Calculated properties

hcp ruthenium metal (space group P63/mmc, hexagonal), biaxially strained by -3% in the (10-10) plane
functional: PET-OMAD-S (machine-learned potential)
remark: without LO-TO splitting
highest-frequency Γ mode without LO–TO splitting: 310 1/cm

hexagonal AsAuCa (space group P63/mmc, hexagonal)
functional: PET-OMat-S (machine-learned potential)
remark: without LO-TO splitting
highest-frequency Γ mode without LO–TO splitting: 205 1/cm

L12 NbRu3 (space group Pm-3m), at 10 GPa
functional: MACE-MPA-0 (machine-learned potential)
remark: without LO-TO splitting
highest-frequency Γ mode without LO–TO splitting: 187 1/cm

monoclinic ordered GeS0.5Se1.5 (space group C2, monoclinic), +1.6% strain along [001], no Poisson relaxation
functional: DFT (r2SCAN)
remark: without LO-TO splitting
highest-frequency Γ mode without LO–TO splitting: 361 1/cm

rhombohedral Cl2ILi (space group R-3m, rhombohedral)
functional: DFT-PBE
remark: without LO-TO splitting
highest-frequency Γ mode without LO–TO splitting: 433 1/cm

hexagonal silicon dioxide (SiO2) (space group P6422, hexagonal), ε_biax = +4.5% in the (0001) plane, all other strains zero
functional: PET-OMat-S (machine-learned potential)
remark: without LO-TO splitting
highest-frequency Γ mode without LO–TO splitting: 1054 1/cm
experimental value: unstrained SiO2 (rutile (stishovite), P42/mnm): highest zone-centre phonon = 967 cm⁻¹ (Raman scattering)

trigonal Al3Ga2N6Y (space group P3m1, trigonal), biaxially strained by -2.4% in the (0001) plane
functional: DFT-PBEsol
remark: without LO-TO splitting
highest-frequency Γ mode without LO–TO splitting: 772 1/cm

tetragonal AlLa2O6Ru (space group P4/mmm, tetragonal)
functional: PET-OMat-S (machine-learned potential)
remark: without LO-TO splitting
highest-frequency Γ mode without LO–TO splitting: 725 1/cm

Se4SnZr, nanosheet, both in-plane lattice constants changed by +1.2%
functional: PET-OMat-S (machine-learned potential)
remark: without LO-TO splitting
highest-frequency Γ mode without LO–TO splitting: 241 1/cm

orthorhombic ordered HfSn0.5Ge0.5O4 (space group Immm, orthorhombic), external pressure of 7.5 GPa
functional: MACE-MPA-0 (machine-learned potential)
remark: without LO-TO splitting
highest-frequency Γ mode without LO–TO splitting: 795 1/cm

SnSSe (space group P2/m), +3% uniaxial strain along [001]
functional: MACE-MPA-0+D3(BJ) (machine-learned potential)
remark: without LO-TO splitting
highest-frequency Γ mode without LO–TO splitting: 288 1/cm

ordered AlSe0.5S0.5, nanosheet
functional: DFT-PBEsol
remark: without LO-TO splitting
highest-frequency Γ mode without LO–TO splitting: 475 1/cm